Compound & Space group & System & experiment & Functional & Remark & Result \\
\hline
HfPtSi & Pnma & - & volume = 15.91 Å³/atom (diffraction) & PET-OMat-S (machine-learned potential) & - & volume 16.2 Å³/atom \\
Ti$_{2}$HfCN$_{2}$ & I4/mmm & substitutional vanadium impurity at the Ti site, on 1 of 10 sublattice sites & - & r2SCAN & doubtful: it includes the strain energy of another functional's geometry & substitution energy 1.32 eV \\